Computed values

DFT (r2SCAN) run on (001)-oriented TaW2N surface (P4/nmm, no. 129) finished: work function = 2.72 eV
hybrid DFT (HSE06) run on Li2TiO3 (Immm, no. 71) finished: formation energy = -2.73 eV/atom; vs experimental value: Li2TiO3 (C2/c): formation enthalpy -1671 kJ/mol (298.15 K, National Bureau of Standards selected value)
DFT (r2SCAN) run on TaMo2 (I4/mmm, no. 139) finished: bulk modulus = 254 GPa
DFT (r2SCAN) run on BiTh3Te2 (P-3m1) finished: logarithmic mean energy of the phonons that couple in r2SCAN = 10.5 meV, product of λ and the phonons' mean square energy in r2SCAN = 27 meV²
DFT (r2SCAN) run on MgHf3N4 (P63/mmc) finished: spin polarisation of the current, negative for the minority spin = 0.00 %, lowest plasma frequency of any direction = 1.54 eV, highest plasma frequency of any direction = 1.93 eV, resistivity times mean free path = 61.7 10⁻¹⁶ Ω m², resistivity times mean free path, along the best axis = 53.1 10⁻¹⁶ Ω m², resistivity times mean free path, along the worst axis = 91.4 10⁻¹⁶ Ω m²
hybrid DFT (HSE06) run on CaMg2P2 (P-3m1, no. 164) finished: formation energy = -1.08 eV/atom
r²SCAN+rVV10 run on alpha-NbO2 (I41/a) finished: largest acousto-optic figure of merit for longitudinal sound = 189.94 10⁻¹⁵ s³/kg, largest Brillouin figure n⁷p²/ρv = 8059.8 10⁻⁹ m² s/kg, change of the mean refractive index with pressure = 8.39 10⁻³ per GPa, largest stress-optic coefficient = 63.7 per TPa
Boltzmann equation in r²SCAN run on ThIrSb (P6_3mc, no. 186) (remark: without scattering by electrons; metallic, and in good metals electrons carry most of the heat; the lattice part leaves out scattering by electrons, so may be too high) finished: ratio of the best direction's lattice thermal conductivity to the worst's at 300 K by the Boltzmann equation in r2SCAN = 1.35, lattice thermal conductivity in its worst direction at 300 K by the Boltzmann equation in r2SCAN = 1.21 W/(m K), mean lattice thermal conductivity at 300 K by the Boltzmann equation in r2SCAN = 1.35 W/(m K)
DFT (r2SCAN) run on Co4Pt (I4/m) finished: formation energy = -0.04 eV/atom
Boltzmann equation in PET-MAD, on a structure that the potential relaxed and DFT didn't run on Mg3MoN4 (P-43m, no. 215), temperature: 300 finished: share of the lattice thermal conductivity that is tunnelling between modes at 300 K by the Boltzmann equation in a learned potential = 0.91 %, share of the heat-carrying phonons' scattering that is by four-phonon collisions at 300 K by the Boltzmann equation in a learned potential = 2.7 %, free path beyond which half of the heat is carried at 300 K by the Boltzmann equation in a learned potential = 136.5 nm, lattice thermal conductivity along a at 300 K by the Boltzmann equation in a learned potential = 51.68 W/(m K), lattice thermal conductivity along b at 300 K by the Boltzmann equation in a learned potential = 51.68 W/(m K), lattice thermal conductivity along c at 300 K by the Boltzmann equation in a learned potential = 51.68 W/(m K)
hybrid DFT (HSE06) run on Hf2V2WO12 (Pbcn) finished: calculated least direct gap = 4.73 eV
r²SCAN+rVV10 run on KTlSn2O6 (Fm-3m, no. 225) finished: plasma frequency along a = 2.87 eV, plasma frequency along b = 2.87 eV, plasma frequency along c = 2.87 eV, highest plasma frequency of any direction = 2.87 eV
PBE0 run on HfO2 (C2/m, no. 12) finished: calculated least direct gap = 7.68 eV, calculated band gap with spin-orbit coupling = 7.35 eV, density = 8.02 g/cm³, energy above competing phases = 63 meV/atom; vs experimental value: HfO2 (phase not stated): smallest direct gap 5.9 eV, band gap 5.8 eV (approximate value), density 10.2 g/cm³
r²SCAN+U run on Cu3Ga2VO6 (P6_3/mcm, no. 193) finished: largest atomic moment = 1.56 μB, magnetisation = 0.00 T, lead of parallel spins over the best other order = -4 meV per magnetic atom
Boltzmann equation in r²SCAN run on TiO2 (C2/m), temperature: 300 finished: mean lattice thermal conductivity at 300 K by the Boltzmann equation in r2SCAN = 7.06 W/(m K), lattice thermal conductivity in r2SCAN at 300 K in the worst direction = 3.53 W/(m K), ratio of the lattice thermal conductivity in r2SCAN at 300 K in the best direction to that in the worst = 2.8, mean width of the phonons, as a share of their frequency, in r2SCAN at 300 K = 2.8 %, share of the lattice thermal conductivity that is tunnelling between modes at 300 K by the Boltzmann equation in r2SCAN = 9.27 %; vs experimental value: TiO2 (phase not stated): thermal conductivity 3.4 W/(m K) (ceramic, commercial substrate)
isotropic Eliashberg theory in r²SCAN run on YMg3Rh (P2_1/m, no. 11) finished: superconducting temperature by isotropic Eliashberg theory = 0.0 K
DFT (r2SCAN) run on Ca3N2 (Pbca, no. 61) finished: shear modulus = 42 GPa, Young's modulus = 106 GPa
DFT (r2SCAN) run on Sc6SeS4 (C2/m) finished: bulk modulus = 93 GPa
DFT (r2SCAN) run on AlTaO4 (I4_1md, no. 109), temperature: 300 finished: lattice thermal conductivity along c at 300 K by the Boltzmann equation in r2SCAN = 10.67 W/(m K); vs experimental value: AlTaO4 (C2/m): thermal conductivity 3.9 W/(m K) (polycrystal, 94.5% dense, 298 K, laser flash with DSC heat capacity)
hybrid DFT (HSE06) run on ordered Zr0.5Ti0.5S3 (Pm, no. 6) finished: calculated band gap = 1.47 eV
DFT (r2SCAN) run on (110)-oriented Li2Cd3GeTe3Se3 surface (P1, no. 1) finished: surface energy = 0.29 J/m2
r²SCAN+rVV10 run on CdInPS (R3m, no. 160), temperature: 300, grain: 20 finished: lattice thermal conductivity along c at 300 K by the Boltzmann equation in r2SCAN = 16.32 W/(m K)
hybrid DFT (HSE06) run on LiSr6Ga6TaO18 (R-3, no. 148), carriers: electrons finished: electron mass in HSE06, in the lightest direction = 0.40 mₑ, electron mass in HSE06, in the heaviest direction = 0.44 mₑ, density-of-states mass of the electrons in HSE06 = 0.42 mₑ, assured density-of-states mass of the electrons in HSE06 = 0.42 mₑ, complexity factor of the electrons in HSE06 = 1, assured complexity factor of the electrons in HSE06 = 1
DFT (r2SCAN) run on KTlRe2O8 (P1, no. 1) finished: calculated band gap = 3.87 eV